Simulation summary

TiNbIn [I4mm]
functional: r²SCAN+SOC
density of states within about 0.2 eV of the Fermi energy: 1.118 states/eV per atom
average v_F: 2.482 10⁵ m/s

rock-salt SnTe, uniaxial strain ε = -0.75% along [001]
functional: DFT-LDA
remark: doubtful
min. optical phonon freq. at Γ (imag. as negative): 21.92 cm⁻¹

Rh₄ZnGe₂ [P4/mmm]
functional: optB88-vdW
density of states within about 0.2 eV of the Fermi energy: 0.321 states/eV per atom

Pb3SnS4 [R-3m], at 2 GPa
functional: PBEsol0+SOC
remark: doubtful: the k-mesh, or the interpolation on it, may be too coarse
computed energy gap: 0.50 eV

Heusler MnCo2Ti [Fm-3m], on the lattice of MnCo2Sn
functional: GGA-PBEsol
min. optical phonon freq. at Γ (imag. as negative): 191.6 cm⁻¹

Sc₂CuAl₃ [R3̄m]
functional: r²SCAN
electrical resistivity at 300 K: 15.7 μΩ-cm

SrTiPt2Ga [I-4m2], -0.5% biaxial strain in the (001) plane
functional: HISS
computed energy gap: 0.00 eV

TiW3CN3 [Pmm2]
functional: HSE
E_f: -0.65 eV/atom

Ti₂Au₃ [C2/m]
functional: GGA-PBEsol
speed of sound (longitudinal, polycrystalline): 4.115 km s⁻¹
transverse sound velocity v_t of the polycrystalline aggregate: 1.969 km s⁻¹
Debye temperature (elastic): 259.5 K

AgAu₂Al [Cm], with the lattice vectors of MgAu₂Al
functional: r²SCAN+SOC
density of states within about 0.2 eV of the Fermi energy: 0.293 states/eV per atom
average v_F: 9.975 10⁵ m/s

MgTe [R3m]
functional: GGA-PBEsol
computed minimum vertical band gap: 2.370 eV
experiment: MgTe (F-43m): band gap 3.6 eV

ordered AlSb₀.₂₅P₀.₇₅ [P2₁], with the lattice vectors of Al₄SbAs₃
functional: PET-OMAD-S+D3(BJ) (machine-learned potential)
min. optical phonon freq. at Γ (imag. as negative): 77.60 cm⁻¹

HP3-SiS₂
functional: M06
computed energy gap: 5.02 eV

SrAl₂S₂Se₂ [Cccm]
functional: r²SCAN
atomic volume: 25.5 Å³/atom

Zr₄TiGa [P4/mmm]
functional: GGA-PBEsol
atomic volume: 20.0 Å³/atom

2H-WSe2 [P63/mmc]
functional: r²SCAN+rVV10
atomic volume: 20.8 Å³/atom
experiment: volume 20.15 Å³/atom (diffraction)

Ta₂NbWRu₂ [Cmmm], uniaxial strain ε = -3% along [001]
functional: PET-OMAD-S (machine-learned potential)
min. optical phonon freq. at Γ (imag. as negative): 102.1 cm⁻¹

Co2Sn3Si [Pn-3m]
functional: PET-OMAD-S (machine-learned potential)
compression modulus: 116 GPa

Ta₄TiN₅ [P6̄m2]
functional: GGA-PBEsol
E_f: -1.39 eV/atom

AgCuZnGeTe₄ [I4̄], (001) biaxial strain, ε = +1.5%
functional: GGA-PBEsol
density of states within about 0.2 eV of the Fermi energy: 0.126 states/eV per atom
strain energy: 2.035 meV atom⁻¹
mean in-plane stress (negative in compression): 0.757 GPa

BeMg₃Se₄ [R3m]
functional: PET-OMat-S (machine-learned potential)
compression modulus: 49 GPa

In3Al2NP4 [R3m]
functional: GGA-PBEsol
atomic volume: 21.2 Å³/atom

MgAg2SiSe2S2 [Pc]
functional: HSE
computed energy gap: 2.40 eV

Ga2BN2As [Imm2]
functional: GGA-PBEsol
highest zone-center phonon frequency of the computed cell: 828.1 cm⁻¹